Benchmark for C4H16Cl4FeN2 (P21/c)

Volume
- lab: 11.92 Å³/atom (173 K, diffraction)
- calculated, rVV10: 11.11 Å³/atom
- calculated, r2SCAN+rVV10: 11.05 Å³/atom
- calculated, r2SCAN+D3(BJ): 11.14 Å³/atom
- calculated, SevenNet-l3i5+D3(BJ) (machine-learned potential): 10.8 Å³/atom